Computed values

Q: What does MACE-MPA-0 (machine-learned potential) give for AlHfNi₆ (P4/mmm, #123) (remark: without LO-TO splitting)?
A: The highest-frequency Γ mode without LO–TO splitting is 288 cm-1.

Q: What does MACE-MPA-0 (machine-learned potential) give for Bi₇Sb (R3m, #160) (-1% uniaxial strain along [0001])?
A: The average volume per atom is 36 A^3/atom.

Task: estimate the MS2 result for HgMn₂Ni₄Si (R3̄m, #166).
Answer: density of states N(E) averaged over approximately EF ± 0.2 eV 0.620 states/eV per atom, spin polarization near the Fermi level -27.37 % and highest spin moment of any atom 3.576 Bohr magnetons

Q: What does r²SCAN give for Se₂W (P4₂/mnm, #136)?
A: The average volume per atom is 21 A^3/atom.
In experiments on Se2W (P63/mmc), the volume is 20.26 Å³/atom (diffraction).

Q: What does r²SCAN give for GeHfO₄ (P4̄m2, #115)?
A: The electron band mass is 0.29 m_0.

Q: What does GGA-PBEsol give for LaB2O4Cl (P-1) (at 12 GPa)?
A: The computed minimum direct band gap is 5.045 eV.

Task: estimate the rVV10 result for S₆SeSn₂TaTeV (P3m1, #156) (+0.8% biaxial strain in the (0001) plane).
Answer: lattice strain Δd/d0 of the (0001) planes -0.585 %

Q: What does GGA-PBEsol give for HgMnSSe (R3m) (on the lattice of CdMnSSe)?
A: The average nearest-neighbor distance is 2.588 Å and the Hg-site bond length averaged over the 6 nearest neighbours is 2.894 Å.